## sodium aluminum telluride NaAlTe2 (space group I4/mcm)
r²SCAN+rVV10 results
ρ_calc: 4.42 g/cc
decomposition energy (negative if stable): -5 meV per atom
atomization energy per atom: 3.28 eV atom⁻¹

## Pd-Tl compound PdTl2 (space group Fm-3m)
r²SCAN+rVV10 results
mean atomic volume: 23.9 Å3/atom
experimental value: PdTl2 (I4/mcm): volume 21.58 Å³/atom (diffraction)

## terbium nickel antimonide TbNiSb2 (space group P4/nmm)
r2SCAN meta-GGA results
remark: 4f moments left out
total magnetic moment per atom: 0.00 μB/atom

## NbSe2Cl2 (space group P-1)
HSE06+D3 results
theoretical E_gap: 1.81 eV

## barium silver sulfide BaAg4S3 (space group R-3c)
HSE06 hybrid DFT results
theoretical lowest direct bandgap: 2.13 eV

## H–Si–S–Si–OCH3 dimer configuration under −1% strain
DFT (PBE) results
strain plus steric repulsion energy: 0.23 eV per dimer
ionization potential: 4.29 eV

## GaSb:Zn (N_Zn = 10^20.22 cm⁻³, T_growth = 700 °C, anion share = 0.61)
VASP (PBEsol with hybrid band edges) results
log10 p (cm^-3): 20.22
acceptor level above the valence band maximum: 0.0107 eV
log10 of the compensating charge density in cm⁻³: 17.49
supersaturation Δμ: -0.0937 eV

## Bi2Si6O15 (space group P63/m)
PBE0 results
theoretical lowest direct bandgap: 7.07 eV
ρ_calc: 4.16 g/cc

## scandium zirconium fluoride ScZrF7 (space group P42nm)
DFT (PBEsol) results
theoretical E_gap: 5.47 eV

## Rb3MoO4(OH) (space group Cc)
HSE06 hybrid DFT results
theoretical E_gap: 4.77 eV

## Ba2(PO4)I (space group P21/c)
r2SCAN meta-GGA results
self-trapping energy EST of a hole: 0.77 eV
depth of the in-gap state of the self-trapped hole: 2.07 eV

## potassium rhodium arsenide KRh2As2 (space group I4/mmm), (001) surface plane
DFT (PBE) results
surface energy σ: 0.29 J m-2

## CsSiN2H (space group C2/c)
r2SCAN meta-GGA results
heat of formation: -0.78 eV atom⁻¹

## Zn-ZIF (2-CH3, 4-F, 5-F)
Our DFT code (PBE-D4) results
bulk modulus: 8.95 GPa
static relative permittivity: 2.15
largest included sphere diameter: 10.4 Å

## 4H-SiC crystal grown at 2100 °C (anion share 1) with Al incorporated at 10^20.2 cm⁻³
VASP (PBEsol with hybrid band edges) results
remark: in holes, at the solubility limit
log₁₀(doping limit/cm⁻³): 17.86

## YBiO2Cl2 (space group P4/nmm)
r²SCAN+D4 results
minimum splitting between the top two valence bands near the VBM: 0.00 eV
effective hole mass mh* along the direction of smallest mass: 0.72 m₀
energy separation between the highest and second-highest valence bands at the VBM k-point: 0.11 eV